GaAl2P3 (Imm2) by PBEsol (remark: without LO-TO splitting) → highest Γ-point phonon frequency 440 cm⁻¹
BaLa2O2 (I4/mmm), constrained to the BaY2O2 lattice by HISS (remark: without LO-TO splitting) → highest Γ-point phonon frequency 465 cm⁻¹
ZnSiSb2 (I-42d), -0.5% biaxial strain in the (100) plane by r2SCAN (remark: without LO-TO splitting) → highest Γ-point phonon frequency 344 cm⁻¹
BaAg2P2 (I4/mmm), on the lattice of BaCu2P2 by r2SCAN (remark: without LO-TO splitting) → highest Γ-point phonon frequency 238 cm⁻¹
PPdSr (P63/mmc) by PBEsol (remark: without LO-TO splitting) → highest Γ-point phonon frequency 317 cm⁻¹
In2SbSe (P4/mmm) by HSE06 (remark: without LO-TO splitting) → highest Γ-point phonon frequency 153 cm⁻¹
2H-tungsten diselenide, sheared by +3.6% between the [11-20] and [1-100] axes by r²SCAN+D3(BJ) (remark: without LO-TO splitting) → highest Γ-point phonon frequency 311 cm⁻¹ [lab value: unstrained WSe2 (P63/mmc): highest zone-centre phonon = 310 cm⁻¹ (resonant Raman scattering)]
FeNbV (Imma), constrained to the NbMnFe lattice by HSE06 (remark: without LO-TO splitting) → highest Γ-point phonon frequency 458 cm⁻¹
HfO2 (Pmn21), +1.12% shear strain between [100] and [010] by PBEsol (remark: without LO-TO splitting) → highest Γ-point phonon frequency 681 cm⁻¹ [lab value: unstrained HfO2 (P21/c): highest zone-centre phonon = 773 cm⁻¹ (Raman scattering)]
Pt3Se4Te2 (P3m1), +0.8% uniaxial strain along [11-20] by rVV10 (remark: without LO-TO splitting) → highest Γ-point phonon frequency 196 cm⁻¹
Ba4PPt (P2/m), biaxial ε∥ = +0.5%, (010) plane by r2SCAN (remark: without LO-TO splitting) → highest Γ-point phonon frequency 208 cm⁻¹
LiRbS2Zn (C2/c), biaxial ε∥ = +1.5%, (100) plane by r2SCAN (remark: without LO-TO splitting) → highest Γ-point phonon frequency 361 cm⁻¹
PtSe2 (R-3m) by r²SCAN+D3(BJ) (remark: without LO-TO splitting) → highest Γ-point phonon frequency 231 cm⁻¹
dihafnium nitride (P-3m1) by r2SCAN (remark: without LO-TO splitting) → highest Γ-point phonon frequency 501 cm⁻¹
HgSb2Se2Cl2 (C2/m) by r2SCAN (remark: without LO-TO splitting) → highest Γ-point phonon frequency 215 cm⁻¹
GaMg2N4P (Pmn21), biaxial ε∥ = -0.8%, (001) plane by r2SCAN (remark: without LO-TO splitting) → highest Γ-point phonon frequency 940 cm⁻¹